As measured, Ga0.5In0.5As (alloy, F-43m) has a band gap of 0.72 eV (polycrystal, 300 K, direct, n = 5e16 to 2.5e18 cm-3, photoconductivity). Calculations on CuPt-type InGaAs₂ ((0001) biaxial strain, ε = +1.6%) with PBE (remark: doubtful: the gap is so narrow that the bands may be crossed or inverted) yield a theoretical lowest direct band-gap energy E_dir of 0.019 eV.
With PET-MAD-S 1.6 (machine-learned potential), we obtain for orthorhombic Cd₃Zn₅ (Pmm2) (remark: doubtful: it relaxed to a cell whose proportions differ from the given one's by over 8%) a VRH shear modulus G of 25.33 GPa and a VRH-averaged elastic modulus E of 67.78 GPa.
Measurements on Ge (Fd-3m) find a bulk modulus of 77 GPa (diamond cubic). With SevenNet-l3i5 (machine-learned potential), we obtain for alpha-germanium a bulk modulus B of 60 GPa.
With PBEsol, we obtain for monoclinic Si₆C₅Ge (Cm) ([001] axis strained uniaxially by +0.8%) a cell volume per atom of 11.7 Å³/atom.
Calculations on a nanosheet of ZrSnS₄ with r2SCAN (remark: doubtful: it includes the strain energy of another functional's geometry) yield a heat of formation of -1.09 eV per atom.
With revPBE, we obtain for trigonal Bi₂Se (P3̄m1) ((101̄0) in-plane biaxial strain of +3%, no out-of-plane cell relaxation) (remark: doubtful) an average DOS within approximately ±0.4 eV of the Fermi level of 0.485 states/eV per atom.
With GFN1-xTB (tight binding), we obtain for cubic In₄AsN₃ (P4̄3m) ([001] axis strained uniaxially by -0.75%) a strain energy per atom of 0.162 meV atom⁻¹ and a σ_uniaxial (tensile > 0) of -0.347 GPa.
Calculations on orthorhombic SnSiGe₂ (Fmm2) ((001) biaxial strain, ε = +3%) with GFN1-xTB (tight binding) yield a cell volume per atom of 26.8 Å³/atom.
With LDA, we obtain for A15 V3Si (Pm-3n) (+1% biaxial strain in the (111) plane) (remark: without LO-TO splitting) a top zone-centre optical mode of 358 cm-1.
With r2SCAN, we obtain for monoclinic PdPt₃SiGe₃ (Pm) (remark: doubtful: it includes the strain energy of another functional's geometry) a heat of formation of -0.51 eV per atom.
When TiN (Fm-3m) is measured, the volume is 9.51 Å³/atom (diffraction). Calculations on osbornite (titanium nitride) with PBE yield a cell volume per atom of 9.6 Å³/atom.
With PBE, we obtain for tetragonal TaNb₂AsO₁₀ (P4mm) a conduction-band effective mass of 0.37 m_e.
Experimentally, unstrained Si (Fd-3m) has a hole mass of 0.49 m_e (300 K). Calculations on 4H-silicon (P6₃/mmc) ((112̄0) biaxial strain, ε = +3%) with rSCAN yield a hole effective mass (harmonic mean over directions) of 0.247 m_e.
With PBEsol, we obtain for monoclinic W₂TiRuO₈ (Cm) an average DOS within approximately ±0.4 eV of the Fermi level of 0.289 states/eV per atom.
Calculations on Ga6As2PSb3 (P31m) with SevenNet-l3i5 (machine-learned potential) yield a cell volume per atom of 26.0 Å³/atom.
With GLLB-SC, we obtain for cubic Si₅Ge₃ (P4̄3m) a conduction-band effective mass of 0.32 m_e.
Calculations on 2H-barium manganite (P6₃/mmc) ((101̄0) biaxial strain, ε = +2%) with PBEsol+U (remark: not the ground state) yield a net spin moment of 0.60 μB per atom.
With PBE+D4, we obtain for hexagonal indium monotelluride (InTe) (P6̄m2) ((0001) in-plane biaxial strain of +1.5%, no out-of-plane cell relaxation) a strain energy per atom of 3.472 meV atom⁻¹ and a ⟨σ∥⟩ (tension positive) of 0.922 GPa.
With PBEsol, we obtain for Cu2MgSnSe4 (I-42m) (on the lattice of Cu2CdSnSe4) an average nearest-neighbor distance ⟨dNN⟩ of 2.454 Å and an average nearest-neighbor distance at the 4-coordinate Mg site of 2.601 Å.
Calculations on rhombohedral HfZrTiTe₆ (R3) with PBE+D3(BJ) yield a D_calc of 7.293 g/cm³, an average nearest-neighbor distance ⟨dNN⟩ of 2.806 Å, a length of lattice vector a of 6.625 Å, a lattice parameter c of 19.47 Å and an average nearest-neighbor distance at the 3-coordinate Te site of 2.838 Å.
With r2SCAN, we obtain for hexagonal ScB₃N₄ (P6̄m2) an average DOS within approximately ±0.2 eV of the Fermi level of 0.132 states/eV per atom.
With PBEsol, we obtain for monoclinic InGa₂AlO₆ (Cm) a cell volume per atom of 11.2 Å³/atom.
With r2SCAN, we obtain for monoclinic RbBSe₃ (P2₁/c) ((100) biaxial strain, ε = +1.6%) a theoretical lowest direct band-gap energy E_dir of 2.010 eV.
With r2SCAN+D3(BJ), we obtain for monoclinic MgSn₅O₆ (Cm) (under 10 GPa pressure) a length of lattice vector a of 9.926 Å, a b of 5.225 Å, a lattice parameter c of 6.750 Å, a D_calc of 6.840 g/cm³, an average nearest-neighbor distance ⟨dNN⟩ of 2.077 Å and a minimum first-shell distance around O of 1.972 Å.